MACE-MPA-0+D3(BJ) (machine-learned potential) gives a neutral In-on-Sb antisite in In2AsSb (P3m1) (under +1% of biaxial strain in the (0001) plane, 36-atom cell, from the pure elements) a formation enthalpy of 1.03 eV. PET-OMat-S (machine-learned potential) predicts that Zn substituting for Pd in Co2PtPdSi2 (P-4m2) (1 in 4) has a substitution energy of 0.87 eV. PBE gives a vanadium dopant on a hafnium site (site 4 of 5) in Hf5NbCN5 (P3m1) (on 1 of 15 sublattice sites) a substitution energy of 1.54 eV. r2SCAN predicts that a neutral silicon interstitial in Ge11Si3 (P1) (Si-rich environment, 42 atoms per supercell) (remark: doubtful: it includes the strain energy of another functional's geometry) has a formation enthalpy of 4.61 eV. PBE gives a (100) film of Pt2Ni3 (about 8 Å thick ({211} on the underlying cubic axes), with Au for the outermost Pt) a work function Φ of 5.01 eV. PBE+D3(BJ) predicts that a carbon dopant on a nitrogen site (site 5 of 6) in InAlN2 (P3m1) (dopant: C, 5.56%) has a calculated highest occupied to lowest unoccupied eigenvalue gap of 0.000 eV. vdW-DF-C09 predicts that a neutral selenium interstitial in WVSe2Te2 (P-6m2) (24 atoms per supercell, pure elements as reference) (remark: doubtful: it includes the strain energy of another functional's geometry) has a formation enthalpy of 1.60 eV. PBE gives BaSr3Ca2Mo2O12 (P-4m2) an average volume per atom of 14.6 Å³/atom. PBEsol predicts that In4Ga4Al4Sb11As (P3m1) has an a-axis lattice constant of 8.824 Å and a unit-cell parameter c of 10.78 Å. LDA predicts that a silicon dopant on a boron site in a sheet of BN (in-plane εxx = εyy = +1.6%, 1/16 substitution) (remark: doubtful: it includes the strain energy of another functional's geometry) has a substitution energy of 2.86 eV. PBEsol predicts that Pd3Pt2NiSi2Ge (Pm) has a formation energy of -0.66 eV per atom. PBE gives Nb4C3Si (P63/mmc) a density of states N(E) averaged over approximately EF ± 0.4 eV of 0.404 states/eV per atom. HSE06 gives the neutral tellurium vacancy (6-fold site) in a sheet of Bi2Te3 (35-atom simulation cell) an EA of 4.24 eV. PBE predicts that HfSn2SiO8 (C2/m) has an a-axis lattice constant of 9.241 Å, a b-axis length of 6.238 Å and a unit-cell parameter c of 4.733 Å. PET-OMat-S (machine-learned potential) predicts that the (010) surface of Au3Ag (C2/m) (8.6 Å film) has a surface formation energy of 0.86 J m⁻². LDA predicts that B2 CoAl has a density of states N(E) averaged over approximately EF ± 0.2 eV of 0.459 states/eV per atom and a mean Fermi velocity ⟨vF⟩ of 3.122 10⁵ m/s. r2SCAN predicts that the (001) α-Sr2CrO4 surface (t_film = 6.3 Å) has a density of states N(E) averaged over approximately EF ± 0.2 eV of 0.450 states/eV per atom, a degree of spin polarisation around EF of 100 % and a largest atomic spin magnetic moment of 1.643 μ_B. PBE+D3 gives a 2D slab of 4H-SnS2 (P63mc) (2 ML) an EA of 5.21 eV. In the lab, SnS2 (P-3m1) shows an electron affinity of 4.16 eV (single crystal, 300 K, slight surface contamination, possible band bending, XPS and IPES). PBEsol predicts that a tin dopant on a silicon site (next to 5 Si, 1 Ta and 4 W) in TaW3Si8 (Cmmm) (on 1 of 24 sublattice sites) has a density of states N(E) averaged over approximately EF ± 0.4 eV of 0.238 states/eV per atom. optB88-vdW predicts that a sheet of TaSnS4 (P2/m) (1 layer) has a formation energy of -0.77 eV per atom. PBEsol gives the (0001) surface of α-Al2O3 (R-3c) (8.7 Å film) an IP of 6.67 eV. PBEsol predicts that the (010) surface of GaAl2N3 (Imm2) (14.1 Å film) has a ⟨dNN⟩ of 1.874 Å, a slab thickness d between the centres of the outermost atoms of 12.59 Å and a minimum nearest-neighbour distance of 1.792 Å. PBEsol gives Fe2CoRh (Fm-3m) an orientationally averaged ρλ figure of merit of 8.322 10⁻¹⁶ Ω m², an energy relative to the composition-weighted average of FeRh and FeCo in their Pm-3m forms of 29.03 meV per atom, a Voigt-Reuss-Hill Poisson ratio ν_VRH of 0.341, a longitudinal wave velocity of the polycrystalline aggregate of 5.878 km s⁻¹, an aggregate shear-wave velocity VS of 2.889 km s⁻¹ and a Debye temperature derived from elastic moduli of 421.2 K. HSE06@PBE predicts that hexagonal CdTe has a calculated smallest valence-to-conduction band gap at the same k-point of 1.484 eV. In the lab, CdTe (P63mc) shows a band gap of 1.47 eV (film, UV-Vis absorption). PBE gives rhombohedral LaAlO3 a volumetric mass density of 6.373 g/cm³, a ⟨dNN⟩ of 2.036 Å, an a-axis lattice constant of 5.411 Å, a unit-cell parameter c of 13.19 Å and a mean La–neighbor distance (3 nearest neighbors) of 2.493 Å. When LaAlO3 (R-3c) is measured, the density is 6.532 g/cm³ (perovskite, from unit-cell volume) and a = 3.79 Å (rhombohedrally distorted perovskite, pseudo-cubic cell). PBE gives the (110) Nowotny–Juza LiZnN surface (t_film = 8.7 Å) an EA of 3.34 eV. PET-OMAD-S (machine-learned potential) gives NbWO4 (I-4m2) (remark: without LO-TO splitting) a highest phonon wavenumber at q = 0 (without LO–TO splitting) of 601 cm⁻¹. r²SCAN+rVV10 predicts that MgCd2Zn3S3Se3 (P31m) has a bulk modulus K of 62 GPa. PBEsol predicts that the (010) TiSi surface (Cmmm) (t_film = 8.3 Å) has a density of states N(E) averaged over approximately EF ± 0.2 eV of 0.843 states/eV per atom. LDA gives TaVN2 (P-6) a density of states N(E) averaged over approximately EF ± 0.4 eV of 0.225 states/eV per atom. PET-OMAD-S (machine-learned potential) gives the (100) CrB-type YSi surface (Cmcm) (t_film = 8.6 Å) a surface formation energy of 1.53 J m⁻². PBE+D3 gives Sr4Sn2BiSbP4 (Fmm2) a density of states N(E) averaged over approximately EF ± 0.4 eV of 0.310 states/eV per atom.